DFT results

crystal & space group & method & result & experiment \\
\hline
barium ruthenium oxide (Ba4Ru3O10) & No. 64 & r²SCAN & a-axis length 5.780 angstrom; length of lattice vector b 13.270 angstrom; c lattice constant 13.106 angstrom & a = 5.759, b = 13.228, c = 13.034 Å (single crystal, 20 K, synchrotron single-crystal X-ray diffraction, on the paper's own axes) \\
EuF2 & Fm-3m & RPBE & m_spin(Eu) 6.80 μ_B & - \\
strontium boride (SrB6) & No. 221 & PBE0 & heat of formation -0.48 eV/atom & formation enthalpy = -50.4 kcal/mol, or -0.312 eV/atom (298 K) \\
barium manganese fluoride (BaMnF4) & No. 36 & PBE0 & calculated energy gap 5.99 eV & - \\